Calculated properties

Crystal  Space group  System  Theory  Remark  Result  experiment
ordered Mo0.5W0.5Se2  P-3m1, No. 164  -  PBE+D3(BJ)  -  calculated lowest direct bandgap 1.316 eV  Mo0.5W0.5Se2 (alloy, P63/mmc): smallest direct gap 1.6 eV (80 K, reflectance)
beta-tridymite SiO2  -  +0.8% uniaxial strain along [0001]  DFT (PBEsol)  -  average lateral strain -0.215 %  -
Chevrel-phase Mo6NaSe8  -  +3% biaxial strain in the (10-10) plane, other dimensions held  MACE-MPA-0 (machine-learned potential)  -  strain energy Es 9.091 meV atom⁻¹; average in-plane stress (tensile positive) 2.033 GPa  -
O'3-NaNiO2  C2/m  -3.6% biaxial strain in the (001) plane, other dimensions held  DFT (PBEsol)  -  magnetic moment per atom 0.25 μ_B/atom  -
GaSc5N6  P-6m2  -  DFT (PBEsol)  -  CBM effective mass 0.51 m_0  -
Rb2SeBr6  Fm-3m, No. 225  -  DFT (PBEsol)  -  bulk modulus 14 GPa  -
Bi2CSe  Cm, No. 8  -  SevenNet-l3i5 (machine-learned potential)  doubtful: this method may have relaxed the cell to another structure than the given one  wavenumber of the lowest-lying optical phonon at the Brillouin zone centre (negative if imaginary) 56.93 cm^-1  -
HfZr2Ti2N5  R3m  +0.8% biaxial strain in the (0001) plane  PET-OMAD-S (machine-learned potential)  -  strain energy Es 1.676 meV atom⁻¹; average in-plane stress (tensile positive) 3.111 GPa  -